Calculated properties

Task: estimate the DFT-r2SCAN result for V4WC4 [I4/m].
Answer: energy of formation -0.54 eV/atom

Q: What does Stillinger-Weber (force field) give for Cd3HgS2Te2 [P3m1] (+2% uniaxial deformation along [0001])?
A: The energy relative to the unstrained cell is 2.608 meV/atom and the uniaxial stress, positive in tension is 1.451 GPa.

Q: What does DFT-r2SCAN give for In3AlNP3 [Cm]?
A: The lattice constant a is 13.16 Å, the lattice constant b is 3.857 Å, the lattice constant c is 6.815 Å, the density is 4.679 g/cm³, the mean distance to the nearest neighbour is 2.308 Å and the β of the conventional cell is 101.1 °.

Task: estimate the DFT-HSE06 result for CaSbO2Cl [P21/m] ((001) plane strained biaxially by +2%, remaining dimensions unchanged).
Answer: calculated band gap 4.39 eV

Q: What does DFT (LDA) give for ZnMoN2 [P63mc]?
A: The density of states within about 0.2 eV of the Fermi level is 0.030 states/eV per atom.

Q: What does revM11 give for In3GaN2As2 [Cm] ((010) plane strained biaxially by -1%)?
A: The calculated band gap is 4.39 eV.

Task: estimate the HSE12s result for Au2SnSb [R-3m].
Answer: density of states within about 0.2 eV of the Fermi level 0.396 states/eV per atom, mean Fermi velocity 11.05 10⁵ m/s, shear modulus (Hill average) 16.65 GPa, Young's modulus (Hill average) 46.81 GPa, elastic constant C11 109.7 GPa and elastic constant C12 59.85 GPa

Q: What does MS0 give for 2H-VSe2 [P63/mmc]?
A: The largest spin moment on one atom is 1.123 μB.

Q: What does HSE06+D3 give for silicon(IV) iodide (SiI4) [I-42m]?
A: The density is 3.713 g/cm³, the mean distance to the nearest neighbour is 2.432 Å, the lattice constant a is 6.496 Å, the lattice constant c is 11.36 Å and the mean distance from the I site to its first shell of neighbours is 2.432 Å.
When SiI4 (cubic, Pa-3) is measured, the density is 4.198 g/cm³.

Task: estimate the DFT-PBEsol result for Sr4MgTe5 [R-3m].
Answer: energy of formation -1.54 eV/atom

Task: estimate the B3LYP result for ZnAlAsSe [R3m] ((0001) plane strained biaxially by -1%).
Answer: calculated smallest direct gap 2.824 eV

Q: What does DFT-HSE06 give for MgGaAl [Imma]?
A: The energy of formation is -0.04 eV/atom.

Task: estimate the revM06 result for CuInTe2 [I-42d].
Answer: calculated band gap 2.51 eV
When CuInTe2 (I-42d) is measured, the band gap is 1.06 eV.

Task: estimate the DFT-PBEsol result for Ca3Al2Te6 [R3] (-3% biaxial strain in the (0001) plane, other dimensions held).
Answer: mean distance to the nearest neighbour 2.712 Å, shortest distance from Al to its first shell of neighbours 2.560 Å and longest distance from Al to its first shell of neighbours 2.676 Å

Q: What does HISS give for In2Ga2AlSb5 [Imm2]?
A: The calculated band gap is 0.99 eV.

Q: What does DFT-r2SCAN give for carborundum (SiC) [P3m1] ((11-20) plane strained biaxially by +3%, remaining dimensions unchanged)?
A: The energy relative to the unstrained cell is 33.03 meV/atom and the mean in-plane stress, positive in tension is 16.06 GPa.